Simulation summary

formula, space group, case, method, remark, cell volume per atom [Å^3/atom], measured
tetragonal LuCo2Ge2, I4/mmm, under uniaxial strain of -3% in the [001] direction, HSE, -, 14.8, -
tetragonal MoTi3C4, I4/mmm, -, PET-MAD-S 1.6 (machine-learned potential), -, 10.2, -
orthorhombic MgY2O4, Imma, -, PET-OMAD-S (machine-learned potential), -, 13.8, -
rhombohedral Cd3HgZn3S7, R3m, -, PET-MAD-S 1.6 (machine-learned potential), -, 22.9, -
orthorhombic Sc4As3Te, Cmmm, -, HSE, -, 21.5, -
tetragonal AlBN2, P-4m2, -0.75% (110) biaxial strain, PET-MAD-S 1.6 (machine-learned potential), -, 8.0, -
tetragonal MgZnO2, P4/nmm, external pressure of 8 GPa, rMS-RPBEl, -, 9.4, -
orthorhombic Hg3S2Se, Imm2, -, DFT-LDA, -, 25.8, -
rhombohedral CuPtF6, R-3, under uniaxial strain of -1% in the [0001] direction, r²SCAN, -, 12.1, unstrained CuPtF6 (P-1): volume = 12.28 Å³/atom (diffraction)
orthorhombic Al2InGaAsSb3, Amm2, -, vdW-DF2, -, 32.5, -
SiGe3O8, P-4, +2.4% biaxial strain in the (001) plane, HSE, -, 16.6, -
β-GaS, P63/mmc, +3% uniaxial strain along [11-20], rVV10, -, 22.6, unstrained GaS (P63/mmc): volume = 21.57 Å³/atom (diffraction)
tetragonal Ag2AsPN4, I-4, -, r2SCAN+D3(BJ)-ATM, -, 11.8, -
rhombohedral MgScSe2, R-3m, -, vdW-DF3-opt2, -, 20.3, -
monoclinic CsInSe2, C2/c, -, r²SCAN, -, 38.5, -
monoclinic Cu2ZnCdV2O8, C2/m, +4.5% (001) biaxial strain, r2SCAN+D3(BJ)-ATM, -, 12.1, -
orthorhombic Pb2SnSTeSe, Imm2, -, HSE, -, 29.8, -
tetragonal Sc6CoNi3Zn2, I4mm, +1.6% (001) biaxial strain, MACE-MPA-0 (machine-learned potential), -, 17.0, -
Sc4AsS3, I4/mmm, -, DFT-LDA, -, 17.2, -
orthorhombic LiFeBr4, Cmmm, -, GGA-PBEsol, doubtful: it relaxed to a cell whose proportions differ from the given one's by over 8%, 24.3, -
tetragonal Mg2Y6Ga3Si, I4mm, -1.6% (001) biaxial strain, GGA-PBEsol, -, 22.9, -
orthorhombic BaSrO4, Cmmm, -, PBEsol+D3, -, 14.9, -
orthorhombic TaNbGe, Fmmm, -, mBEEF, -, 16.5, -
monoclinic Mg3Hg2O5, C2/m, -, PET-OMat-S (machine-learned potential), -, 11.9, -